DFT results

[SevenNet-l3i5 (machine-learned potential)] In2GaAs3 (Imm2), +1% biaxial strain in the (001) plane: energy relative to the unstrained cell = 1.287 meV/atom, mean in-plane stress, positive in tension = 0.741 GPa
[revPBE] Co2NiMn (I4/mmm, no. 139): magnetic moment = 1.74 μB per atom
[DFT (PBEsol)] ordered Si0.5Ge0.5 (P21/m, no. 11), +2.4% biaxial strain in (001), no Poisson relaxation: calculated band gap = 0.26 eV; vs experiment: Si0.5Ge0.5 (alloy, amorphous): optical gap 1.43 eV (film, hydrogenated a-Si,Ge:H, about 50 at.% Ge, magnetron sputtered, Tauc plot)
[DFT (PBEsol)] ZrNi3 (Pm-3m, no. 221): volume = 12.6 Å³ per atom; vs experiment: ZrNi3 (P63/mmc): volume 13.13 Å³/atom (diffraction)
[PET-MAD-S 1.6 (machine-learned potential)] KAlO2 (Fd-3m): volume = 15.9 Å³ per atom; vs experiment: KAlO2 (Pbca): volume 14.35 Å³/atom (diffraction)
[WC] Mo3Ti4N7 (C2/m), on the lattice of Zr3Ti4N7: calculated band gap = 0.00 eV
[DFT (PBEsol)] RuNiAl2 (Cmmm, no. 65), +3% [100] uniaxial strain, lateral dimensions fixed: density of states within about 0.2 eV of the Fermi level = 0.253 states/eV per atom, energy relative to the unstrained cell = 10.41 meV/atom, uniaxial stress, positive in tension = 8.764 GPa
[MACE-MPA-0 (machine-learned potential)] HfPtSe2Te2 (P2/m, no. 10), at 1.5 GPa: volume = 25.8 Å³ per atom